DFT results

In the lab, Si (Fd-3m) at ambient pressure shows a longitudinal speed of sound of 8.4 km/s (298 K) and a transverse speed of sound of 5.34 km/s. In the lab, Si (Ia-3) at ambient pressure shows a Debye temperature of 517 K (polycrystal, calorimetric, low-temperature heat capacity). We ran PET-OMAD-S (machine-learned potential) on Si in Ia-3 (at 4 GPa) and found that its longitudinal sound velocity v_l (polycrystalline) is 7.091 km/s, its transverse acoustic velocity v_T in polycrystalline form is 3.037 km/s and its Debye temperature (elastic) is 395.8 K. When Ti3C2N in I4/mmm (on the lattice of Zr3C2N) is calculated with DFT (LDA), the DOS within ~0.2 eV of E_F is 0.356 states/eV per atom. We ran r2SCAN+SOC on Ag2NbTa2W in Cmmm and found that its formation energy from the elements is 0.33 eV/atom. When BrCl4Cs2ITe in I4mm is calculated with DFT-PBEsol, the volume is 34.6 Å³/atom. When PbSn3Se4 in Cmmm is calculated with DFT (r2SCAN), the formation energy from the elements is -0.47 eV/atom. When CuMnPt8 in P4/m is calculated with mBEEF (remark: not the ground state), the net magnetic moment μ is 0.47 Bohr magnetons per atom. We ran DFT (r2SCAN) on B2Ir2LaN in I4/mmm and found that its ρ_0λ along c is 23.74 10⁻¹⁶ Ω m². We ran HISS on TaV2SiC4 in P3m1 (-1% biaxial strain in the (10-10) plane) and found that its DOS within ~0.2 eV of E_F is 0.376 states/eV per atom, its E(ε) − E(0) is 3.097 meV per atom and its ⟨σ_∥⟩ (tension positive) is -4.284 GPa. We ran DFT (LDA) on CuInS4Si in I-4 and found that its formation energy from the elements is -0.67 eV/atom. We ran PET-OMAD-S (machine-learned potential) on NaGaGeS4 in I-4 and found that its bulk elastic modulus is 24 GPa. When Li2O4RbV in I-42m is calculated with MS2, the hole effective mass (harmonic mean over directions) is 2.075 m_e. When GeK2MgS4 in I-42m is calculated with TM, the formation energy from the elements is -1.17 eV/atom. In the lab, AlAsO4 (trigonal, P3121) shows a bulk modulus of 36 GPa. When AlAsO4 in Cmmm is calculated with SevenNet-l3i5 (machine-learned potential), the bulk elastic modulus is 204 GPa. We ran DFT (r2SCAN) on fluorite CdF2 in Fm-3m (-0.75% uniaxial strain along [111]) and found that its E(ε) − E(0) is 0.196 meV per atom and its uniaxial stress (+ tensile, − compressive) is -0.540 GPa. When Ag2CdGeSSeTe2 in Cm is calculated with DFT-PBEsol, the calculated band gap is 0.00 eV. When beta-Sn in I41/amd (+1% uniaxial strain along [001]) is calculated with GFN1-xTB (tight binding), the E(ε) − E(0) is 1.882 meV per atom and the uniaxial stress (+ tensile, − compressive) is 2.883 GPa. When brookite O2Ti in Pbca (+1.6% uniaxial strain along [001], other dimensions held) is calculated with r2SCAN+D3(BJ)-ATM, the E(ε) − E(0) is 2.708 meV per atom and the uniaxial stress (+ tensile, − compressive) is 4.975 GPa. When diamond (C) (-1.2% biaxial strain in the (110) plane) is calculated with SCC-DFTB (tight binding), the E(ε) − E(0) is 7.549 meV per atom and the ⟨σ_∥⟩ (tension positive) is -18.41 GPa. When NbSbTi2 in P4/mmm is calculated with MS-PBEl (remark: doubtful: it includes the strain energy of another functional's geometry), the formation energy from the elements is -0.40 eV/atom. We ran DFT (r2SCAN) on TaIr2Cu in I4/mmm (+1.6% biaxial strain in the (001) plane) and found that its ε_zz (z normal to the (001) plane) is -2.221 %. When AuPt2Zn in I-4m2 is calculated with r2SCAN+D3(BJ), the DOS within ~0.2 eV of E_F is 0.517 states/eV per atom and the ⟨v_F⟩ is 4.816 10⁵ m/s. When Al3As2GaP2 in Pmm2 (at 1.5 GPa) is calculated with DFT (r2SCAN), the lowest ω_opt(Γ) (< 0 if imaginary) is 88.30 cm⁻¹, the direction-averaged lattice contribution to the thermal conductivity at room temperature is 43.03 W/(m·K) and the mean phonon thermal conductivity κ_ph at room temperature, excluding phonon-isotope scattering is 43.53 W/(m·K). When Bi2NaRbTe4 in C2 is calculated with DFT (r2SCAN), the lowest ω_opt(Γ) (< 0 if imaginary) is 23.55 cm⁻¹, the ε_∞ (isotropic average) is 8.215 and the static refractive index n(0) averaged over directions is 2.866. We ran r2SCAN+D3(BJ) on Pt3S4O2 in R3 and found that its theoretical density is 8.598 g/cc, its ⟨d_NN⟩ is 2.233 angstrom, its cell length a is 5.894 angstrom, its unit-cell edge length c is 14.36 angstrom, its average nearest-neighbor distance around O (CN = 3) is 2.165 angstrom and its average nearest-neighbor distance around S (CN = 3) is 2.326 angstrom.